First-principles data

WCdInF6 (P312) by vdW-DF-cx (remark: doubtful: the cells may be in different spin or electronic states, so their differences needn't come from the stated change; without LO-TO splitting) → highest zone-center phonon frequency 594 cm⁻¹
L10 PdMn by DFT (r2SCAN) (remark: not the ground state; without LO-TO splitting) → highest zone-center phonon frequency 213 cm⁻¹
arsenopyrite-type IrN₂ by DFT (r2SCAN) (remark: without LO-TO splitting) → highest zone-center phonon frequency 882 cm⁻¹
Zr8LiPdAg2 (I4/mmm), +3% shear strain between [100] and [001] by PET-OMat-S (machine-learned potential) (remark: without LO-TO splitting) → highest zone-center phonon frequency 388 cm⁻¹
SrMo2O4 (I41/amd) by DFT (PBEsol) (remark: without LO-TO splitting) → highest zone-center phonon frequency 584 cm⁻¹
Ca₃GeO₅ (P-43m, #215) by r²SCAN+D3(BJ)-ATM (remark: without LO-TO splitting) → highest zone-center phonon frequency 795 cm⁻¹
GaAl2N3 (P-3m1) by DFT (PBEsol) (remark: without LO-TO splitting) → highest zone-center phonon frequency 762 cm⁻¹
Al₂GaMn (I4/mmm, #139) by PET-OMat-S (machine-learned potential) (remark: without LO-TO splitting) → highest zone-center phonon frequency 378 cm⁻¹
HfSiO4 (I41/amd), -1% biaxial strain in the (110) plane by DFT (PBEsol) (remark: without LO-TO splitting) → highest zone-center phonon frequency 1021 cm⁻¹ [experiment: unstrained HfSiO4 (I41/amd): highest zone-centre phonon = 1022 cm⁻¹ (powder, Raman spectroscopy)]
Li2TiO3 (Cmmm) by optB86b-vdW (remark: without LO-TO splitting) → highest zone-center phonon frequency 649 cm⁻¹
ZnPd₇ (Fm-3m, #225) by DFT (PBEsol) (remark: without LO-TO splitting) → highest zone-center phonon frequency 248 cm⁻¹
AlGaLi₂O₄ (I-4, #82) by HSEsol (remark: without LO-TO splitting) → highest zone-center phonon frequency 753 cm⁻¹
Ti2RuZn (P4/mmm) by hybrid DFT (HSE06) (remark: without LO-TO splitting) → highest zone-center phonon frequency 320 cm⁻¹
ScTa2Al4 (I4/mmm) by hybrid DFT (HSE06) (remark: without LO-TO splitting) → highest zone-center phonon frequency 422 cm⁻¹
GaAgSe₂O₈ (C2/m, #12), under biaxial strain of -1% in the (001) plane by r²SCAN+D3(BJ)-ATM (remark: without LO-TO splitting) → highest zone-center phonon frequency 966 cm⁻¹
CdRu₃SiGe (I4/mmm, #139) by PET-OMat-S (machine-learned potential) (remark: without LO-TO splitting) → highest zone-center phonon frequency 308 cm⁻¹
Nb₂Ta₂AsP₃ (Pmm2, #25) by DFT (r2SCAN) (remark: without LO-TO splitting) → highest zone-center phonon frequency 394 cm⁻¹
Al₂Pd (Fm-3m, #225), under biaxial strain of +1.2% in the (001) plane by hybrid DFT (HSE06) (remark: without LO-TO splitting) → highest zone-center phonon frequency 289 cm⁻¹
TaNiP (P-6m2) by PET-OMat-S (machine-learned potential) (remark: without LO-TO splitting) → highest zone-center phonon frequency 493 cm⁻¹
Hg2ZnSe3 (P3m1) by DFT (r2SCAN) (remark: without LO-TO splitting) → highest zone-center phonon frequency 213 cm⁻¹
SnCd₃SeTe₃ (R3m, #160) by hybrid DFT (HSE06) (remark: without LO-TO splitting) → highest zone-center phonon frequency 159 cm⁻¹
HgO₂ (Pa-3, #205), at 10 gigapascals by MACE-MPA-0 (machine-learned potential) (remark: without LO-TO splitting) → highest zone-center phonon frequency 739 cm⁻¹
ordered Sr₀.₂₅Ca₀.₇₅O (Pm-3m, #221), under biaxial strain of +3% in the (001) plane by PBEsol+D3(BJ) (remark: without LO-TO splitting) → highest zone-center phonon frequency 432 cm⁻¹
AlCuIrHf (F-43m, #216) by HISS (remark: without LO-TO splitting) → highest zone-center phonon frequency 260 cm⁻¹